First-principles data

HSE06+D3 run on Hf₃PtSe₈ (hafnium platinum selenide) (space group P1), (001) in-plane biaxial strain of -3% finished: atomic volume = 23.7 Å^3/atom
PET-OMat-S (machine-learned potential) run on TiRu5CoAl5 (space group I-4m2) finished: atomic volume = 13.5 Å^3/atom
DFT-r2SCAN run on Al₅InP₂As₄ (space group P3m1), at 2 GPa finished: atomic volume = 22.3 Å^3/atom
DFT-HSE06 run on NaCuCdS₂ (sodium copper cadmium sulfide) (space group P3m1), at 1.5 GPa finished: atomic volume = 19.7 Å^3/atom
PET-OMAD-S (machine-learned potential) run on In5BAlN7 (space group R3m) finished: atomic volume = 11.0 Å^3/atom
DFT-PBEsol run on CaRbClBr₂ (space group Cmcm) finished: atomic volume = 31.3 Å^3/atom
rev-vdW-DF2 run on Zr₄NiPd₃Sb₄ (zirconium nickel palladium antimonide) (space group Fmm2) finished: atomic volume = 22.1 Å^3/atom
DFT-PBEsol run on MnCoBi₃ intermetallic (space group Cmmm) finished: atomic volume = 22.8 Å^3/atom
DFT-r2SCAN run on Cd₂HgZn₂Te₅ (cadmium mercury zinc telluride) (space group I-4m2) finished: atomic volume = 32.5 Å^3/atom
MS2 run on TaNi3 (space group Pm-3m) finished: atomic volume = 11.9 Å^3/atom; vs observed: TaNi3 (Pmmn): volume 12.22 Å³/atom (diffraction)
DFT-r2SCAN run on Mg₆Rh₂Pt intermetallic (space group P-3m1), (0001) in-plane biaxial strain of +1% finished: atomic volume = 16.8 Å^3/atom
r2SCAN+D3(BJ) run on 1T-NbS2 (space group P-3m1), at 1.5 GPa finished: atomic volume = 18.7 Å^3/atom
SCAN+rVV10 run on ScTiGeN (space group P-3m1) finished: atomic volume = 13.9 Å^3/atom
DFT-PBEsol run on ScAlN₂ (scandium aluminum nitride) (space group Pca2₁) finished: atomic volume = 11.6 Å^3/atom
r2SCAN+SOC run on Ti₂Nb₂IrCu intermetallic (space group P4/mmm) finished: atomic volume = 15.8 Å^3/atom
DFT-PBEsol run on BaCaZr₂O₆ (barium calcium zirconium oxide) (space group P4/mmm) finished: atomic volume = 14.2 Å^3/atom
MS-PBEl run on CdGa4Bi4Se (space group R3m), at 4 GPa finished: atomic volume = 29.3 Å^3/atom
PET-MAD-S 1.6 (machine-learned potential) run on SnGe₃STeSe₂ (space group Pm), ordered Pm structure with 46% unlike-atom pairs finished: atomic volume = 25.1 Å^3/atom
PET-OMat-S+D3(BJ) (machine-learned potential) run on AlGeTaO₆ (space group P4₂nm), +1% strain applied along the [001] axis finished: atomic volume = 10.2 Å^3/atom
PET-MAD-S 1.6 (machine-learned potential) run on Mg3Cu4Al (space group I4/mmm) finished: atomic volume = 14.5 Å^3/atom
HSE12 run on Pb3Sn2HgSe6 (space group C2/m) finished: atomic volume = 28.0 Å^3/atom
DFT-HSE06 run on ErAuAg₄ intermetallic (space group F-43m) (remark: not the ground state) finished: atomic volume = 19.8 Å^3/atom
PET-OMat-S (machine-learned potential) run on Ca₂PdGa₃Al₄ intermetallic (space group P-4m2) finished: atomic volume = 20.0 Å^3/atom
DFT-PBEsol run on Ga₃PBiSb (space group P3m1) finished: atomic volume = 26.6 Å^3/atom
DFT-PBEsol run on double perovskite strontium copper tungstate finished: atomic volume = 12.3 Å^3/atom; vs observed: volume 12.32 Å³/atom (diffraction)
HISS run on ZrTa₂Ti₃Sn₃ intermetallic (space group Amm2) finished: atomic volume = 19.1 Å^3/atom
TPSS run on Si3Ge5O16 (space group P1), at 6 GPa finished: atomic volume = 12.1 Å^3/atom
DFT-PBEsol run on Cu2Sb-type manganese aluminum germanide (space group P4/nmm), (001) in-plane biaxial strain of -1.5% finished: atomic volume = 14.1 Å^3/atom; vs observed: unstrained MnAlGe (P4/nmm): volume 15.15 Å³/atom (diffraction)
DFT-HSE06 run on SrFeAl2 (space group Cmcm) (remark: not the ground state; doubtful) finished: atomic volume = 22.9 Å^3/atom
GFN1-xTB (tight binding) run on SnGe₇C₂ (space group I-4m2), +0.75% strain applied along the [100] axis finished: atomic volume = 20.0 Å^3/atom
DFT-r2SCAN run on Sc2Ge2O7 (space group P43212) finished: atomic volume = 11.5 Å^3/atom
TM run on Al₄In₂P₃Sb₃ (space group P3m1) finished: atomic volume = 26.0 Å^3/atom